Y3InC [Pm-3m] (+1.2% biaxial strain in the (110) plane) was studied in r2SCAN, where its cell volume per atom equals 24.3 Å³ per atom.

Measurements on unstrained TiGa3 (I4/mmm) find a volume of 15.75 Å³/atom (diffraction). D022-TiGa3 (+1.6% biaxial strain parallel to (100)) was studied in PBE, where its cell volume per atom equals 16.4 Å³ per atom.

As measured, Te (P3121) has a volume of 33.99 Å³/atom (diffraction). Within PBE+D3, trigonal Te [No. 152] is found to have a cell volume per atom of 33.4 Å³ per atom.

Within PBE+D3, In2Ga2Se3Te [No. 156] (-4.5% biaxial strain parallel to (0001)) is found to have a cell volume per atom of 27.2 Å³ per atom.